Cs3AuGe4 (space group Pmmn), -1.5% uniaxial strain along [010]; LAK; atomic volume 38.0 Å³/atom [experiment: unstrained Cs3AuGe4 (Pmmn): volume 35.69 Å³/atom (diffraction)]
delafossite SmCuO$_2$; MACE-MPA-0 (machine-learned potential); atomic volume 16.8 Å³/atom [experiment: volume 16.51 Å³/atom (diffraction)]
AuCu3-type USn$_3$; r2SCAN (remark: not the ground state; doubtful); atomic volume 25.6 Å³/atom [experiment: volume 24.49 Å³/atom (diffraction)]
H$_6$VO$_3$F$_3$ (space group R3m), external pressure of 3 GPa; PBEsol; atomic volume 8.3 Å³/atom
MnAu4Mg3 (space group I4/mmm), +1.5% biaxial strain in the (001) plane; PBEsol; atomic volume 16.9 Å³/atom
rhombohedral perovskite KNbO$_3$; SCAN+rVV10; atomic volume 12.9 Å³/atom [experiment: KNbO3 (P4mm): volume 12.98 Å³/atom (diffraction)]
Y4Au2ZnGa (space group R-3m); r2SCAN+rVV10; atomic volume 22.8 Å³/atom
Ag$_4$Pt (space group R$\bar{3}$m); r2SCAN; atomic volume 16.7 Å³/atom
Hf2Ti2SnS10 (space group C2/m); CHGNet 0.3.0+D3(BJ) (machine-learned potential); atomic volume 20.2 Å³/atom
Y$_2$FeAu (space group P4/mmm), (001) plane strained biaxially by +0.75%; PBEsol; atomic volume 20.4 Å³/atom
C$_6$H$_8$Cl$_2$N$_2$Pd (space group P2/c); rVV10; atomic volume 11.3 Å³/atom [experiment: volume 11.60 Å³/atom (296 K, diffraction)]
KAlTe$_2$ (space group Immm); SCAN+rVV10; atomic volume 38.2 Å³/atom
Fe$_5$Co$_3$NiPd (space group Cm), [010] axis strained uniaxially by +1.5%; PBEsol; atomic volume 11.5 Å³/atom
C$_4$H$_{12}$Sn (space group Pnma); r2SCAN+D3(BJ); atomic volume 9.8 Å³/atom
Cs$_2$SeI$_6$ (space group Fm$\bar{3}$m); r2SCAN; atomic volume 44.2 Å³/atom
Nb$_6$V$_7$ (space group R$\bar{3}$m); SevenNet-0 (machine-learned potential); atomic volume 15.8 Å³/atom